{"compound": "tetragonal CaRhAl4Si2", "space_group": "P4/mmm", "method": "SG4", "V/N [Å3/atom]": 17.6}
{"compound": "Pd", "system": "uniaxially strained by +1.6% along [111]", "experimental value": "unstrained Pd (Fm-3m): volume = 14.71 Å³/atom (diffraction)", "method": "GFN1-xTB (tight binding)", "V/N [Å3/atom]": 15.8}
{"compound": "purple plague (AuAl2)", "system": "biaxially strained by -1.2% in the (001) plane", "method": "SevenNet-l3i5 (machine-learned potential)", "energy difference ΔE with respect to the unstrained lattice [meV atom⁻¹]": 1.320, "average in-plane stress (tensile positive) [GPa]": -0.944}
{"compound": "monoclinic CaMo2O5", "space_group": "P21/m", "method": "PBEsol+DMFT", "maximum dynamically screened moment of a d shell in the paramagnetic state [μ_B]": 0.141, "largest instantaneous d-shell moment m_inst [μ_B]": 1.608, "quasiparticle mass enhancement factor m*/mb": 1.103}
{"compound": "hexagonal Fe3Pt3Sb2As", "space_group": "P-6", "method": "PBEsol", "near-Fermi-level density of states (DOS, window half-width ≈ 0.2 eV) [states/eV per atom]": 0.845, "spin polarization near EF [%]": -44.12, "maximum spin magnetic moment on a single atom [μ_B]": 2.670}
{"compound": "Hf4AgSnN2", "space_group": "P-6m2", "method": "PET-OMat-S (machine-learned potential)", "K0 [GPa]": 145}
{"compound": "trigonal In3Al3NP5", "space_group": "P3m1", "system": "uniaxially strained by +1% along [1-100]", "method": "PBEsol", "remark": "without LO-TO splitting", "highest-frequency Γ mode without LO–TO splitting [cm⁻¹]": 510}
{"compound": "rhombohedral InGa2B2Sb5", "space_group": "R3m", "method": "PET-MAD-S 1.6 (machine-learned potential)", "V/N [Å3/atom]": 25.3}
{"compound": "Na2PbGeSe4", "space_group": "Cm", "method": "r²SCAN", "direction-averaged optical dielectric constant": 7.525, "n∞ (orientational average)": 2.743}
{"compound": "rhombohedral CdMg2S2Se", "space_group": "R3m", "method": "PBEsol", "remark": "without LO-TO splitting", "highest-frequency Γ mode without LO–TO splitting [cm⁻¹]": 336}
{"compound": "cubic HfTa2O7", "space_group": "Pa-3", "method": "PBEsol", "computed bandgap energy [eV]": 4.19}
{"compound": "cubic Sr3GaO", "space_group": "Pm-3m", "method": "HSE06", "near-Fermi-level density of states (DOS, window half-width ≈ 0.2 eV) [states/eV per atom]": 0.760, "c11 [GPa]": 35.26, "c12 [GPa]": 44.95, "c44 [GPa]": 35.22}
{"compound": "rhombohedral Cd5SSe3Te", "space_group": "R3m", "method": "GW (G0W0@r2SCAN)", "computed minimum direct band gap [eV]": 0.881}
{"compound": "monoclinic Pb6S5", "space_group": "C2/m", "method": "PET-OMAD-S (machine-learned potential)", "wavenumber of the lowest-lying optical phonon at the Brillouin zone centre (negative if imaginary) [cm⁻¹]": 31.81}
{"compound": "tetragonal Hg2SnSiP4", "space_group": "I-4", "method": "r²SCAN", "me* [mₑ]": 0.07}
{"compound": "SiSn", "space_group": "Fmmm", "system": "+1.6% biaxial strain in the (010) plane", "method": "GFN1-xTB (tight binding)", "remark": "doubtful: it relaxed to a cell whose proportions differ from the given one's by over 8%", "energy difference ΔE with respect to the unstrained lattice [meV atom⁻¹]": 3.283, "average in-plane stress (tensile positive) [GPa]": 1.188}
{"compound": "trigonal SnGe6Si", "space_group": "P3m1", "system": "P = 1 GPa", "method": "PBEsol", "remark": "without LO-TO splitting", "highest-frequency Γ mode without LO–TO splitting [cm⁻¹]": 365}
{"compound": "trigonal Al3AsSb2", "space_group": "P3m1", "system": "biaxially strained by -1.6% in the (0001) plane", "method": "PBEsol", "remark": "without LO-TO splitting", "highest-frequency Γ mode without LO–TO splitting [cm⁻¹]": 360}
{"compound": "ScInW2N6", "space_group": "Pm", "system": "-3% biaxial strain in the (100) plane", "method": "HSE06", "remark": "without LO-TO splitting", "highest-frequency Γ mode without LO–TO splitting [cm⁻¹]": 1021}
{"compound": "orthorhombic Ca2Rh3Co2B4", "space_group": "Fmmm", "method": "SevenNet-0 (machine-learned potential)", "wavenumber of the lowest-lying optical phonon at the Brillouin zone centre (negative if imaginary) [cm⁻¹]": 80.03}
{"compound": "Pt2AgAu", "space_group": "P2/m", "method": "HISS", "V/N [Å3/atom]": 16.0}
{"compound": "ZnIn3PSe4", "space_group": "P1", "method": "BEEF-vdW", "mh* (harmonic average over directions) [mₑ]": 0.292}
{"compound": "hexagonal BaZnGe", "space_group": "P63/mmc", "method": "PBEsol", "remark": "without LO-TO splitting", "highest-frequency Γ mode without LO–TO splitting [cm⁻¹]": 193}
{"compound": "monoclinic Cu3YAl2O6", "space_group": "C2/m", "method": "PBEsol", "Debye characteristic temperature from elastic data [K]": 510.5}